Calculated properties

Compound & Symmetry & Case & Functional & Remark & Result & measured \\
\hline
HgIn2S4 thiospinel & - & - & r²SCAN & - & E_f -0.6 eV atom⁻¹ & - \\
SrIBr & Pbcm & - & HSE06 & - & calculated minimum direct energy gap 4.82 eV & SrIBr (Pnma): optical gap 5.7 eV (78 K) \\
Ti5ZnSb2 & I4/mcm & - & r²SCAN & - & cell volume per atom 18 A^3/atom & - \\
NaCuZnS2 & P2/m & - & r²SCAN & - & net magnetization 0.0 μB per atom & - \\
Cr2GeC MAX phase & P63/mmc & - & r²SCAN & - & calculated density 6.57 g/cm^3; E_hull (compound itself excluded from the hull) -10 meV atom⁻¹; E_coh 4.66 eV atom⁻¹; N(EF) 0.71 per eV per atom & density 6.88 g/cm³ \\
Ni7O8 & Fm-3m & gap: HSE06, wavelength: 589, thickness: 500 & r²SCAN+U & - & calculated EP at the smallest direct gap 0.00 eV & - \\
La3AlI3 & Pm-3m & - & r²SCAN & - & E_f -1.2 eV atom⁻¹ & - \\
FeBr2F & C2/c & - & r²SCAN+U+rVV10 & - & max. atomic moment 3.75 μB; saturation magnetization 0.00 T; energy change from FM to the most stable non-FM ordering -171 meV per magnetic atom & - \\
RaNiMn2O6 & Cm & - & r²SCAN & the magnetic order is undecided & max. atomic moment 2.54 μB; saturation magnetization 0.34 T; energy change from FM to the most stable non-FM ordering -29 meV per magnetic atom & - \\
NaLiBa2F6 & P2_1/c & metal: Li & r²SCAN & - & reduction limit V_red (vs. Li) 0.53 V; first-step Li uptake capacity 64 mAh/g; upper limit of the electrochemical stability window vs. Li 6.40 V; Li capacity of the first oxidation step 64 mAh/g & - \\
Li3NdMg2Pt3 & Amm2 & - & r²SCAN & - & E_f -0.7 eV atom⁻¹ & - \\
V3Ni4Sb4 & I-42m & - & r²SCAN+rVV10 & the magnetic order is undecided & net magnetization 0.0 μB per atom & - \\
Sr2YMoO6 & C2/m & - & r²SCAN+U & - & cell volume per atom 14 A^3/atom & - \\
Ag4SrCu2O8 & I4/mmm & - & r²SCAN & - & cell volume per atom 15 A^3/atom & - \\
KNa2BO3 & Pmmn & - & r²SCAN & - & E_f -2.1 eV atom⁻¹ & - \\
ScB2C2 & Pbam & - & GGA-PBE & - & calculated density 3.25 g/cm^3; E_coh 6.93 eV atom⁻¹; N(EF) 0.20 per eV per atom & density 3.35 g/cm³ (from unit cell) \\